compound & symmetry & measured & method & remark & result \\
\hline
monoclinic Cr3La & C2/m, No. 12 & - & r2SCAN & - & atomic volume 21.1 Å³ per atom \\
As2O5 & C2/c & As2O5 (P212121): volume 12.07 Å³/atom (diffraction) & r²SCAN+rVV10 & - & atomic volume 10.8 Å³ per atom \\
La2Fe2GaGe2Si & P1 & - & r2SCAN & - & density 6.64 g/cm³; crystal binding energy relative to isolated atoms 4.65 eV atom⁻¹; density of states at the Fermi level 0.434 per eV per atom \\
orthorhombic F6MnTc & Pmn21, No. 31 & - & r²SCAN+U & - & largest site-resolved magnetic moment 4.10 Bohr magnetons; magnetic polarization J 0.00 T; energy gain of the FM state over the most stable alternative spin configuration -35.5 meV per magnetic atom \\
double perovskite FeIrLa2O6 & - & - & r²SCAN+U & - & rigidity modulus 60 GPa; E-modulus 163 GPa \\
Sc3ZrN & P63/mmc & - & r2SCAN & the magnetic order is undecided & largest site-resolved magnetic moment 0.49 Bohr magnetons; energy gain of the FM state over the most stable alternative spin configuration 0.0 meV per magnetic atom \\
tetragonal AsS15Sm16 (100) surface & P4/mmm, No. 123 & - & r2SCAN & - & surface formation energy 0.71 J/m2 \\
tetragonal Mn2S5Sc2 & I-4, No. 82 & - & r²SCAN+rVV10 & - & net magnetic moment μ 0.00 μB/atom \\